{"formula": "AuNaS2", "sg": "C2/m", "xc": "r2SCAN meta-GGA", "volume [Å³/atom]": 23}
{"formula": "GaRhZr", "sg": "P-62m", "xc": "r²SCAN+rVV10", "volume [Å³/atom]": 17}
{"formula": "BaPd2Al2", "sg": "I4/mmm", "xc": "r2SCAN meta-GGA", "volume [Å³/atom]": 22}
{"formula": "CsTa2O5(OH)", "sg": "Cc", "xc": "r2SCAN meta-GGA", "volume [Å³/atom]": 15}
{"formula": "Hg4Zn2N", "sg": "P-3m1", "xc": "r2SCAN meta-GGA", "volume [Å³/atom]": 19}
{"formula": "CoMnLuB2", "sg": "I-4m2", "xc": "GGA-PBE", "volume [Å³/atom]": 11}
{"formula": "CuMnLi3As2", "sg": "Pmm2", "xc": "r2SCAN meta-GGA", "volume [Å³/atom]": 15}
{"formula": "half-Heusler NiMgSb", "xc": "r2SCAN meta-GGA", "volume [Å³/atom]": 18}
{"formula": "K2NaBN2", "sg": "C2/m", "xc": "HSE06 hybrid DFT", "volume [Å³/atom]": 17}
{"formula": "LiYAuTl", "sg": "F-43m", "xc": "GGA-PBEsol", "volume [Å³/atom]": 20}
{"formula": "Li2PtSi", "sg": "P63/mmc", "xc": "r2SCAN meta-GGA", "volume [Å³/atom]": 15}
{"formula": "Sc3SbO6", "sg": "P-3", "xc": "r²SCAN+D4", "volume [Å³/atom]": 14}
{"formula": "montroydite (HgO)", "sg": "Pnma", "experimental value": "volume 16.07 Å³/atom (diffraction)", "xc": "rev-vdW-DF2", "volume [Å³/atom]": 17}
{"formula": "LuRbCs2F6", "sg": "P2_1/c", "xc": "r2SCAN meta-GGA", "volume [Å³/atom]": 22}
{"formula": "Ti2CH", "sg": "R-3m", "xc": "r2SCAN meta-GGA", "volume [Å³/atom]": 10}
{"formula": "Zn10Cs2P3Br13", "sg": "Cm", "xc": "r²SCAN+rVV10", "volume [Å³/atom]": 28}
{"formula": "MoHf2Li10N8", "sg": "P2_1/m", "xc": "r2SCAN meta-GGA", "volume [Å³/atom]": 10}
{"formula": "InSe", "sg": "C2/m", "xc": "r2SCAN meta-GGA", "volume [Å³/atom]": 29}
{"formula": "ZnAgAsO4", "sg": "I-4", "xc": "r2SCAN meta-GGA", "volume [Å³/atom]": 15}
{"formula": "TmHg2", "sg": "P6/mmm", "xc": "r2SCAN meta-GGA", "volume [Å³/atom]": 23}
{"formula": "Na3SCl", "sg": "P63mc", "xc": "r²SCAN+rVV10", "volume [Å³/atom]": 26}
{"formula": "Cs2S2O6", "sg": "P63mc", "experimental value": "volume 20.19 Å³/atom (diffraction)", "xc": "r2SCAN meta-GGA", "volume [Å³/atom]": 20}
{"formula": "BeLiAs", "sg": "P4/nmm", "experimental value": "volume 14.57 Å³/atom (diffraction)", "xc": "HSE06 hybrid DFT", "volume [Å³/atom]": 14}
{"formula": "BeNi4Y", "sg": "P-6m2", "xc": "r²SCAN+rVV10", "volume [Å³/atom]": 13}